DFT results

Task: estimate the DFT-r2SCAN result for monoclinic BeZn3Se2STe (#8).
Answer: theoretical lowest direct band-gap energy E_dir 1.925 eV

Q: What does WC give for YBS3 (C2/m) (+2.25% biaxial strain in the (001) plane, other dimensions held)?
A: The theoretical lowest direct band-gap energy E_dir is 1.749 eV.

Task: estimate the DFT-HSE06 result for CdHgSeTe (Pm) (+1.6% uniaxial strain along [001]).
Answer: theoretical lowest direct band-gap energy E_dir 0.488 eV, ΔE vs. the undeformed cell 1.165 meV per atom and uniaxial stress (+ tensile, − compressive) 0.733 GPa

Task: estimate the DFT-HSE06 result for hexagonal LuLiO2 (#194).
Answer: theoretical lowest direct band-gap energy E_dir 4.507 eV

Task: estimate the optB88-vdW result for hexagonal ordered W0.75Mo0.25Se2 (#187).
Answer: theoretical lowest direct band-gap energy E_dir 1.216 eV

Q: What does DFT-r2SCAN give for chalcopyrite ZnGeAs2?
A: The theoretical lowest direct band-gap energy E_dir is 0.581 eV.
As measured, ZnGeAs2 (I-42d) has a band gap of 1.15 eV.

Q: What does DFT-HSE06 give for PbCd4Se5 (Imm2)?
A: The theoretical lowest direct band-gap energy E_dir is 2.211 eV.

Task: estimate the DFT (LDA) result for Na2SnGeBr6 (R3).
Answer: theoretical lowest direct band-gap energy E_dir 1.720 eV